- NaO8Ta3 (Pmmn): SevenNet-l3i5 (machine-learned potential) formation enthalpy -2.74 eV per atom
- B2MoV (I4_1md): r2SCAN (remark: doubtful: it includes the strain energy of another functional's geometry) formation enthalpy -0.73 eV per atom
- AgCuInPt (Pmmm): r2SCAN (remark: doubtful: it includes the strain energy of another functional's geometry) formation enthalpy -0.19 eV per atom
- TaNb2Se6 (C2/m): PBE+D3(BJ) formation enthalpy -0.83 eV per atom
- Li2Mn3P6Sr4 (Cmcm): PBE formation enthalpy -0.77 eV per atom
- Ge2LaNi2 (I4/mmm): r2SCAN+rVV10 formation enthalpy -0.72 eV per atom
- Al2AsGaP2 (Imm2): PBEsol formation enthalpy -0.47 eV per atom
- WSTe (R3m): PBE+D3(BJ) formation enthalpy -0.45 eV per atom
- Co3Fe4Ni (Pmm2): PBE (remark: doubtful: it includes the strain energy of another functional's geometry) formation enthalpy 0.07 eV per atom
- Al3Co3TaTi (Pmm2): MACE-MPA-0 (machine-learned potential) formation enthalpy -0.27 eV per atom
- LiSb2SnTl (P-4m2): MACE-MPA-0 (machine-learned potential) formation enthalpy -0.11 eV per atom
- corundum-type gallium sesquioxide: r2SCAN (remark: doubtful: it includes the strain energy of another functional's geometry) formation enthalpy -2.06 eV per atom [observed: Ga2O3 (C2/m): formation enthalpy -1080 kJ/mol]
- Sn4S3Se (C2/m): r2SCAN formation enthalpy -0.39 eV per atom
- GeNbSi5W2 (I4mm): RPBE (remark: doubtful: it includes the strain energy of another functional's geometry) formation enthalpy -0.28 eV per atom
- Mo5W (P2/m): PBEsol formation enthalpy 0.00 eV per atom
- rock-salt sodium hydride: PBE formation enthalpy -0.19 eV per atom [observed: formation enthalpy -56.3 kJ/mol, or -0.292 eV per atom (at 298 K, from a table of selected values)]
- Nb3CN2 (Pmmn): PBE formation enthalpy -0.88 eV per atom
- SnAsBr (P3m1): r2SCAN (remark: doubtful: it includes the strain energy of another functional's geometry) formation enthalpy -0.28 eV per atom
- KBiNb2O6 (Fm-3m): PBE formation enthalpy -2.09 eV per atom
- Ge3Si2Sn (C222_1): revPBE formation enthalpy 0.06 eV per atom
- MoS2Se2Ta (P-6m2): PET-OMat-S (machine-learned potential) (remark: doubtful: it includes the strain energy of another functional's geometry) formation enthalpy -0.78 eV per atom
- MgPbSSe (R3m): PBEsol formation enthalpy -0.98 eV per atom
- matlockite ClFPb (P4/nmm): PBE formation enthalpy -1.80 eV per atom [observed: formation enthalpy -534.7 kJ/mol (298 K)]
- W3MoGeSi7 (Cm): optB88-vdW (remark: doubtful: it includes the strain energy of another functional's geometry) formation enthalpy -0.13 eV per atom